{"formula": "BSiPN4", "sg": "#146", "case": "V(B)^{×} defect, calculated in a cell of 56 atoms", "xc": "HSE06", "calculated widest gap near the Fermi level [eV]": 3.692, "calculated gap between filled and empty levels [eV]": 1.103, "net spin moment of the cell [μB]": 3, "largest spin moment on one atom [μB]": 0.527}
{"formula": "M-yttrium niobate", "case": "Bi(Y) defect, substituted fraction x = 1/4", "xc": "r²SCAN0", "calculated widest gap near the Fermi level [eV]": 5.420, "calculated gap between filled and empty levels [eV]": 5.420, "lab value": "undoped YNbO4 (monoclinic fergusonite, C2/c): band gap 4.55 eV (powder, UV-vis diffuse reflectance)"}
{"formula": "MgIn2SnO6", "sg": "#146", "xc": "r2SCAN", "calculated widest gap near the Fermi level [eV]": 2.474, "calculated gap between filled and empty levels [eV]": 2.474}
{"formula": "SrAsH", "sg": "#160", "xc": "GW (G0W0 from PBEsol)", "calculated widest gap near the Fermi level [eV]": 1.247, "calculated gap between filled and empty levels [eV]": 1.247}
{"formula": "RuGa2", "sg": "#70", "xc": "HSE06", "calculated widest gap near the Fermi level [eV]": 0.572, "calculated gap between filled and empty levels [eV]": 0.572, "lab value": "band gap 0.42 eV"}
{"formula": "CaAl2Te4", "sg": "#97", "xc": "r²SCAN-L", "calculated widest gap near the Fermi level [eV]": 1.627, "calculated gap between filled and empty levels [eV]": 1.627}
{"formula": "hexagonal cadmium telluride", "case": "Co(Cd) defect, substituted fraction x = 1/18", "xc": "PBEsol0", "remark": "doubtful: the step to a band edge, which was taken from another method's bands, may not hold here", "calculated widest gap near the Fermi level [eV]": 2.079, "calculated gap between filled and empty levels [eV]": 2.079, "lab value": "CdTe (wurtzite, P63mc): band gap 1.53 eV (nanostructure, micro-photoluminescence)"}
{"formula": "Y7CoI12", "sg": "#148", "xc": "r²SCANh", "calculated widest gap near the Fermi level [eV]": 1.494, "calculated gap between filled and empty levels [eV]": 0.887}